First-principles data

With rev-vdW-DF2, we obtain for simple cubic Bi in Pm-3m a volume of 35.9 Å³ per atom. As measured, Bi (R-3m) has a volume of 35.07 Å³/atom (78 K, diffraction).
Calculations on stannite CdCu2GeSe4 in I-42m with r²SCAN yield a calculated smallest direct gap of 0.154 eV. Experimentally, it has a band gap of 1.2 eV (tetragonal stannite, single crystal, 300 K, optical absorption).